When Pb2Nb2O3(SeO3)4 (C2/c) is calculated with PBEsol, the lattice parameter a is 26.695 Å, the unit-cell edge length b is 7.027 Å, the unit-cell edge length c is 7.661 Å and the lattice angle β is 93.97 deg. When cubic Yb-Al compound YbAl2 (Fd-3m) is calculated with vdW-DF2, the ΔE_f is -0.41 eV/atom. When half-Heusler MnNiSb (F-43m) is calculated with rev-vdW-DF2, the volume is 16.9 Å^3/atom. Experiment gives it a volume of 17.29 Å³/atom (diffraction). When rocksalt PbSe (at the r2SCAN+rVV10 geometry) is calculated with r2SCANh, the calculated direct gap E_g^dir is 0.95 eV. Experiment gives it a smallest direct gap of 0.29 eV (rocksalt, 300 K, direct). We ran HSE06 on monoclinic Ca4GdO(BO3)3 (Cm) and found that its ε_s is 10.6. In the lab, Ca4GdO(BO3)3 (Cm) shows a static permittivity of 10.5 (along a, free permittivity ε11). When Ca12Al14O33 (I-4) is calculated with SCAN, the lattice parameter a is 11.975 Å and the unit-cell edge length c is 11.876 Å. When tetragonal Sc-Co compound Sc2Co (I4/mcm) is calculated with r²SCAN, the μ_spin(Co) is 0.00 μB. When tetragonal Cr5Si3 (chromium silicide) (I4/mcm) is calculated with LDA, the volume is 11.2 Å^3/atom. As measured, it has a volume of 12.18 Å³/atom (diffraction).